Computed values

ordered In1.5Al0.5O3 (R3, no. 146), -0.8% biaxial strain in the (0001) plane by GGA-PBEsol -> conduction-band effective mass 0.21 m_0
CuSe (P4/nmm, no. 129) by r2SCAN+D3(BJ) -> cell volume per atom 18.7 Å3/atom [experiment: CuSe (P63/mmc): volume = 19.31 Å³/atom (diffraction)]